First-principles data

Compound	Symmetry	Case	experiment	Functional	Remark	Result
PtNb2S4Se2	#156	-	-	rVV10	-	D(E) averaged from about 0.2 eV below to about 0.2 eV above E_F 0.536 states/eV per atom; shear modulus (VRH average) 26.41 GPa; aggregate Young's modulus Y (VRH) 66.36 GPa; stiffness matrix element C11 135.1 GPa; stiffness matrix element C12 36.83 GPa; stiffness matrix element C13 19.71 GPa
CaBa	#227	-	-	r²SCAN+SOC	doubtful	D(E) averaged from about 0.2 eV below to about 0.2 eV above E_F 1.157 states/eV per atom; Fermi-surface average of v_F 2.304 10⁵ m/s
RuWNbC3	#8	-	-	WC	-	D(E) averaged from about 0.2 eV below to about 0.2 eV above E_F 0.304 states/eV per atom
NiAs-type titanium(II) sulfide	-	under biaxial strain of -0.8% in the (10-10) plane	-	GGA-PBEsol	doubtful: the average over energy may be far from the value at the Fermi level itself, and can even change the other way	D(E) averaged from about 0.2 eV below to about 0.2 eV above E_F 0.567 states/eV per atom
TaP2	Immm	-	-	vdW-DF	-	D(E) averaged from about 0.2 eV below to about 0.2 eV above E_F 0.140 states/eV per atom
CoIrRuNb	#47	3 GPa	-	DFT-LDA	-	D(E) averaged from about 0.2 eV below to about 0.2 eV above E_F 0.859 states/eV per atom; Fermi-surface average of v_F 4.094 10⁵ m/s
Si4GeSn3	#160	under biaxial strain of +2% in the (0001) plane	-	r²SCAN+SOC	-	D(E) averaged from about 0.2 eV below to about 0.2 eV above E_F 0.114 states/eV per atom
Pd5PtAs	#123	-	-	LDA+SOC	-	D(E) averaged from about 0.2 eV below to about 0.2 eV above E_F 0.726 states/eV per atom
L10 PtCo	-	+2.4% [110] uniaxial strain, lateral dimensions fixed	PtCo (P4/mmm): ordered moment = 1.7 μB (for Co, on a powder)	GGA-PBEsol	-	D(E) averaged from about 0.2 eV below to about 0.2 eV above E_F 1.160 states/eV per atom; Fermi-surface average of v_F 3.741 10⁵ m/s; spin polarization near the Fermi level -63.97 %; highest spin magnetic moment among all atomic sites 1.907 μB; energy relative to the unstrained structure 8.489 meV per atom; stress along the uniaxial loading direction (positive for tension) 8.350 GPa
tantalum monocarbide	#63	in the TaB lattice	-	HSE06 hybrid DFT	-	D(E) averaged from about 0.2 eV below to about 0.2 eV above E_F 0.388 states/eV per atom; Fermi-surface average of v_F 7.536 10⁵ m/s
Ga4PtZn3	#123	-	-	DFT-LDA	-	D(E) averaged from about 0.2 eV below to about 0.2 eV above E_F 0.375 states/eV per atom
ZnAuNiY	#160	biaxially strained by +2.25% in the (0001) plane, cell otherwise fixed	-	r²SCAN+SOC	-	D(E) averaged from about 0.2 eV below to about 0.2 eV above E_F 0.551 states/eV per atom; Fermi-surface average of v_F 5.342 10⁵ m/s; energy relative to the unstrained structure 13.65 meV per atom; average in-plane stress (σ_xx + σ_yy)/2 (tensile > 0) 5.020 GPa
TaGa2Al3	P-4m2	on the lattice of HfGa2Al3	-	GGA-PBEsol	-	D(E) averaged from about 0.2 eV below to about 0.2 eV above E_F 0.423 states/eV per atom
AuB	P4/nmm	on the lattice of IrB	-	r2SCAN meta-GGA	-	D(E) averaged from about 0.2 eV below to about 0.2 eV above E_F 0.305 states/eV per atom; intraband plasma frequency ω_p (isotropic average) 6.312 eV; Drude plasma frequency for light polarized in the basal plane 5.437 eV; bare c-axis plasma frequency ω_p,c 7.772 eV; bulk resistivity × MFP, directional mean 9.918 10⁻¹⁶ Ω m²; (ρλ)_ab 14.24 10⁻¹⁶ Ω m²
Ga2ZnAgSr	#119	-	-	HSE06 hybrid DFT	-	D(E) averaged from about 0.2 eV below to about 0.2 eV above E_F 0.408 states/eV per atom
VWPt2	Cmmm	-	-	r2SCAN meta-GGA	-	D(E) averaged from about 0.2 eV below to about 0.2 eV above E_F 0.783 states/eV per atom; Fermi-surface average of v_F 3.892 10⁵ m/s; intraband plasma frequency ω_p (isotropic average) 5.939 eV; bulk resistivity × MFP, directional mean 8.079 10⁻¹⁶ Ω m²